Calculated properties

HSE06 run on AgCuZnSiS4 (I-4, no. 82) finished: D_calc = 4.154 g/cm³, nearest-neighbor distance averaged over all atoms = 2.245 Å, a-axis lattice constant = 5.307 Å, c lattice constant = 11.16 Å, mean distance d_avg of the 4 nearest atoms from the S site = 2.346 Å
PBEsol run on defect chalcopyrite MgGa2Se4 finished: D_calc = 4.561 g/cm³, nearest-neighbor distance averaged over all atoms = 2.443 Å, a-axis lattice constant = 5.706 Å, c lattice constant = 10.73 Å, average distance from Se to its 3 nearest neighbors = 2.474 Å [measured: a = 5.7, c = 10.726 Å (defect chalcopyrite-like, tetragonal, single crystal, 300 K, single-crystal XRD)]
HSE06 run on silver phosphide Ag2P (Fm-3m, no. 225) finished: density of states N(E) averaged over approximately EF ± 0.4 eV = 0.383 states/eV per atom, frequency of the highest optical mode at Γ in the computed cell = 241.4 cm-1
r²SCAN+SOC run on intermetallic LaRh2ZnIn2 (Cccm, no. 66) finished: enthalpy of formation = -0.56 eV atom⁻¹
LDA run on cadmium zinc selenide Cd3ZnSe4 (R3m, no. 160) finished: enthalpy of formation = -0.55 eV atom⁻¹
PBEsol run on intermetallic YScTi (I4mm, no. 107) finished: D_calc = 4.326 g/cm³, nearest-neighbor distance averaged over all atoms = 3.039 Å, a-axis lattice constant = 3.212 Å, c lattice constant = 13.52 Å, mean distance d_avg of the 12 nearest atoms from the Ti site = 3.116 Å
HSE06 run on SrZn2SiAs (I4mm, no. 107) (remark: without LO-TO splitting) finished: highest Γ-point phonon frequency = 277 cm-1
PET-MAD-S 1.6 (machine-learned potential) run on intermetallic NaMgLaAg (F-43m, no. 216) finished: bulk modulus K = 34 GPa
WC run on intermetallic HfWPt4 (Pmmm, no. 47) finished: density of states N(E) averaged over approximately EF ± 0.2 eV = 0.510 states/eV per atom
r2SCAN run on intermetallic VCrIr3Ni3 (P-6m2, no. 187) finished: enthalpy of formation = -0.23 eV atom⁻¹
r²SCAN+D3(BJ) run on CuSiO3 (Pmma, no. 51), +3% [010] uniaxial strain (remark: not the ground state; without LO-TO splitting) finished: highest Γ-point phonon frequency = 1093 cm-1
LDA run on W2OF8 (C2/m, no. 12) finished: density of states N(E) averaged over approximately EF ± 0.4 eV = 0.490 states/eV per atom
PBEsol run on intermetallic HfIrAgSn (I-4m2, no. 119) finished: volume per atom = 17.7 Å³ per atom
rev-vdW-DF2 run on HfZr2Se3Te3 (P3m1, no. 156) finished: density of states N(E) averaged over approximately EF ± 0.2 eV = 0.248 states/eV per atom
PBEsol+DMFT run on nickel gallium sulfide NiGa2S4 (I-4, no. 82) finished: largest local d moment surviving at long times in the paramagnet = 1.869 μ_B, largest unscreened (instantaneous) d-shell local moment = 1.921 μ_B
LDA (VWN) run on indium antimonide InSb (P4/nmm, no. 129), in the InBi lattice (remark: doubtful) finished: density of states N(E) averaged over approximately EF ± 0.2 eV = 0.323 states/eV per atom, mean Fermi speed = 4.506 10⁵ m/s
r²SCAN+rVV10 run on Sr2Ni4SiGe3 (Amm2, no. 38) finished: density of states N(E) averaged over approximately EF ± 0.4 eV = 0.595 states/eV per atom, mixing enthalpy with respect to I4/mmm SrNi2Si2 and I4/mmm SrNi2Ge2 = -2.076 meV atom⁻¹
LDA run on CdHgZn4S2Te4 (C222, no. 21) finished: volume per atom = 26.1 Å³ per atom
r2SCAN run on barium vanadium palladium oxide BaV2PdO8 (P-3, no. 147) finished: enthalpy of formation = -2.22 eV atom⁻¹
LDA run on lithium zirconium ruthenium phosphide LiZrRuP (F-43m, no. 216) finished: calculated E_gap = 1.10 eV
HSE12s run on hafnium zinc nitride Hf2ZnN (C2/m, no. 12) finished: volume per atom = 15.6 Å³ per atom
PBEsol run on MgZn5SSe5 (Pm, no. 6) finished: shear sound speed (polycrystalline) = 2.332 km/s, elastic Debye temperature θD = 275.9 K
PBEsol run on NbRuRhAl (I-4m2), on the lattice of NbRuNiAl finished: density of states N(E) averaged over approximately EF ± 0.2 eV = 0.357 states/eV per atom, mean Fermi speed = 5.709 10⁵ m/s
rVV10 run on Ge4SF6 (R3, no. 146), at 6 GPa (remark: doubtful: it relaxed to a cell whose proportions differ from the given one's by over 8%) finished: lowest optical phonon frequency at Γ (imaginary shown as negative) = 81.44 cm-1